stannite Cu2ZnGeS4 (I-42m): calculated and measured properties

Density. Calculations give 4.12 g/cm³ with B3LYP, 4.46 g/cm³ with r2SCAN+rVV10, 4.486 g/cm³ with DFT (PBEsol), 4.32 g/cm³ with hybrid DFT (HSE06), 4.41 g/cm³ with r2SCANh, 4.5 g/cm³ with HSE06+D3 and 4.41 g/cm³ with DFT (r2SCAN). Measurements give 4.354 g/cm³ (stannite, 300 K, X-ray).

Band gap. Calculations give 0.62 eV with r2SCAN-L, 0.72 eV with SCAN, 1.68 eV with hybrid DFT (HSE06), 0.45 eV with DFT (LDA), 2.40 eV with revPBE0, 0.53 eV with BLYP, 1.79 eV with an optimally tuned hybrid with spin-orbit coupling, 2.16 eV with HISS, 0.78 eV with DFT (r2SCAN), 0.45 eV with DFT (PBE), 0.40 eV with DFT (PBEsol), 0.40 eV with vdW-DF-cx, 2.13 eV with DD-RSH-CAM with spin-orbit coupling and 1.58 eV with HSEsol. In the lab it is 2.25 eV (stannite, 300 K, direct).

Lattice constant c. Calculations give 10.73 Å with hybrid DFT (HSE06), 10.62 Å with DFT (r2SCAN) and 10.54 Å with DFT (PBEsol). Measurements give 10.54 Å (reported as stannite, Cu/Zn disorder likely, X-ray diffraction), 10.516 Å (reported as stannite, Cu/Zn disorder likely, X-ray diffraction) and 10.513 Å (stannite, 300 K).

Lattice constant a. Calculations give 5.257 Å with DFT (PBEsol), 5.281 Å with DFT (r2SCAN) and 5.307 Å with hybrid DFT (HSE06). Experiment gives 5.342 Å (reported as stannite, Cu/Zn disorder likely, X-ray diffraction).

Debye temperature. Calculations give 358.2 K with DFT (PBEsol), 364.9 K with DFT (r2SCAN), 361 K with r2SCAN, from the elastic constants, 343 K with PET-OMAD-S (machine-learned potential) and 198.1 K with CHGNet 0.3.0 (machine-learned potential). Measurements give 340 K (polycrystal, from elastic constants, from ultrasonic pulse-echo speeds of sound).